Computed values

According to rVV10, Co1 Cu1 In8 Ni2 (space group P422) has a density of states within about 0.4 eV of the Fermi level of 0.576 states/eV per atom. At the GFN1-xTB (tight binding) level, Al1 As3 Ga2 (space group I-4m2) (+1.2% biaxial strain in the (001) plane) (remark: without LO-TO splitting) shows a highest zone-center phonon frequency of 326 cm-1. At the HSE level, SiO2 (space group P1) (+2% uniaxial strain along [100]) shows a calculated smallest direct gap of 7.533 eV, an energy relative to the unstrained cell of 2.350 meV/atom and a uniaxial stress, positive in tension of 2.405 GPa. In the lab, unstrained SiO2 (P42/mnm) shows an optical gap of 8.75 eV (single crystal, 290 K, optical absorption threshold). According to r²SCAN, Al1 Ni12 Sb3 (space group P4/mmm) (on the lattice of Ni12AlAs3) has a density of states within about 0.4 eV of the Fermi level of 0.581 states/eV per atom, a shear modulus (Hill average) of 118.2 GPa, a Young's modulus (Hill average) of 312.1 GPa, an elastic constant C11 of 415.3 GPa, an elastic constant C12 of 231.8 GPa and an elastic constant C13 of 230.7 GPa.